r2SCAN run on double perovskite MgLa2ZrO6, Sc on the Zr site, 1/4 substitution finished: substitution energy = 2.70 eV
HSE12 run on SrInAlTe4 (100) (P4/nbm), slab thickness = 4.1 Å finished: electron affinity = 3.35 eV
r2SCAN+D3(BJ) run on HBiSe2O6 (Cc), 2D sheet, layer count 2 (remark: doubtful) finished: electron affinity = 2.39 eV
r2SCAN run on Mg4In5Ga (110) (P4/mmm), slab thickness = 9.1 Å finished: density of states within about 0.2 eV of the Fermi level = 0.408 states/eV per atom
PBEsol run on MgCo6Zn6 (Immm), neutral Co-on-Zn antisite (site 2 of 3), 26-atom cell, from the pure elements finished: formation energy = 0.69 eV
PBEsol run on BaVS3 (110) (C2221), slab thickness = 22.9 Å finished: surface energy = 0.33 J/m²
PBEsol run on Pd2NiAu3Sn6 (C2/m) (remark: without LO-TO splitting) finished: highest zone-center phonon frequency = 206 cm⁻¹
HSE06 run on Hf3RuZn2, (110)-oriented slab, around 9 angstroms thick, outermost ruthenium swapped out for manganese finished: computed band gap = 0.00 eV
r2SCAN run on BeHgS2 (I-42d), Ag on the Be site, 1/8 substitution finished: lattice constant a = 5.493 Å, lattice constant c = 10.55 Å, mean distance from the doped site to its 4 nearest neighbours = 2.447 Å, change in volume per atom = 3.230 %
HSE12s run on NbPd12Al3 (P4/mmm) finished: density of states within about 0.4 eV of the Fermi level = 0.328 states/eV per atom
PBEsol run on Ti6CoCu (I4/mmm) finished: formation energy = -0.13 eV per atom
HSE03 run on BaPt4In6 (P-6m2), neutral In vacancy (12-fold site), 33-atom cell finished: density of states within about 0.4 eV of the Fermi level = 0.353 states/eV per atom
HSE06 run on Ca3STe2 (P-3m1), (11-20) surface, 6.4 Å film finished: surface energy = 0.72 J/m²
PBEsol run on Al3PAs2 (P63mc) finished: elastic constant C13 = 39.55 GPa, elastic constant C33 = 154.5 GPa, elastic constant C44 = 32.23 GPa, Poisson's ratio (Hill average) = 0.280, Vickers hardness (empirical estimate) = 5.997 GPa, longitudinal speed of sound in a polycrystal = 6.294 km/s
PBEsol run on HfZr3N4 (P-6m2) finished: density of states within about 0.4 eV of the Fermi level = 0.261 states/eV per atom
HSE06 run on InAl3P2As2 (Cm) finished: computed smallest direct gap = 2.480 eV
MACE-MPA-0 (machine-learned potential) run on ZrU3S4Se4 (Pm) finished: bulk modulus = 98 GPa
r2SCAN run on CuIn3As2Se2 (P-4m2), neutral Cu-on-As antisite, 32-atom cell finished: computed gap between filled and empty levels = 0.000 eV
HSE06 run on Co2Ni2InSb (P-6m2), (11-20) surface, 6.4 Å film (remark: not the ground state) finished: computed band gap = 0.00 eV
GW (G0W0 from r2SCAN) run on zircon-type ScVO4 finished: computed widest gap near the Fermi level = 4.707 eV, computed gap between filled and empty levels = 4.707 eV [lab value: optical gap 3.49 eV (77 K, lowest band of the luminescence excitation spectrum)]
PET-OMat-S (machine-learned potential) run on YNi4Sn6 (I-42m), (001) surface, 4.6 Å film finished: surface energy = 0.79 J/m²
HSE06 run on Ba3Pd7Ag2 (C2/m), Zn on the Ag site, 1/6 substitution finished: substitution energy = -0.69 eV
PBEsol run on K2CuVS4 (100) (Fddd), slab thickness = 6.7 Å finished: largest spin moment on one atom = 1.775 μB
HSE06 run on Sc4Mn4Pb3Si (I4mm) finished: formation energy = -0.37 eV per atom
rigid-ion Morse (force field) run on Sn3SiO8 (Immm) finished: volume = 11.1 Å³ per atom
PBEsol+DMFT run on Gd3CuO6 (110) (P-1), slab thickness = 5.9 Å finished: largest lasting moment of a d shell in the paramagnet = 0.024 μB, largest instantaneous moment of a d shell = 0.810 μB
PET-OMat-S (machine-learned potential) run on Cd6ZnSTe6 (P1), Cu on the Cd site (site 3 of 6), 1/12 substitution finished: substitution energy = 0.95 eV
MVS run on RaCa2As2 (11-20) (P-3m1), slab thickness = 12.2 Å finished: ionization potential = 3.80 eV
HSE03 run on CuHf2Bi3 (P-4m2), Hg on the Cu site, 1/4 substitution finished: density of states within about 0.4 eV of the Fermi level = 0.465 states/eV per atom
PET-OMat-S (machine-learned potential) run on Zr3O (P6322), Pd on the Zr site, 1/18 substitution finished: substitution energy = 0.45 eV
PBEsol run on PuOs2Si2 (I4/mmm), (100) surface, 8.2 Å film finished: work function = 4.45 eV
v2-sregTM run on Fe5Ir (Cmmm) finished: net magnetic moment = 2.32 μB per atom